Computed values

Formula & Symmetry & System & experiment & Functional & Atomic volume [A^3/atom] \\
\hline
AuIn & No. 62 & - & - & r2SCAN & 21.3 \\
scheelite lutetium vanadate & - & at 20 GPa & LuVO4 (I41/amd) at ambient pressure: volume 12.80 Å³/atom (298 K, diffraction) & LDA & 9.9 \\
Ga$_4$BAs$_5$ & No. 160 & - & - & r2SCAN & 21.0 \\
YRhPtPd & Pmmm & - & - & mBEEF & 16.6 \\
NbPtAl2 & P4/mmm & -0.75% uniaxial strain along [001] & - & WC & 15.4 \\
TiMoC$_2$ & No. 160 & - & - & r2SCAN & 10.3 \\
ZrAgNi4 & F-43m & - & - & MACE-MPA-0 (machine-learned potential) & 13.6 \\
NaCrTiS$_4$ & No. 8 & at 2.5 GPa & - & HSE06 & 19.4 \\
LaAu$_2$Si$_2$ & No. 69 & - & LaAu2Si2 (I4/mmm): volume 19.15 Å³/atom (diffraction) & HSE06 & 19.5 \\
Ti$_3$Mo$_2$ & No. 166 & - & - & r2SCAN & 16.2 \\
TiAu$_5$ & No. 65 & - & - & r2SCAN & 17.3 \\
VCrRu$_2$ & No. 123 & - & - & BEEF-vdW & 13.6 \\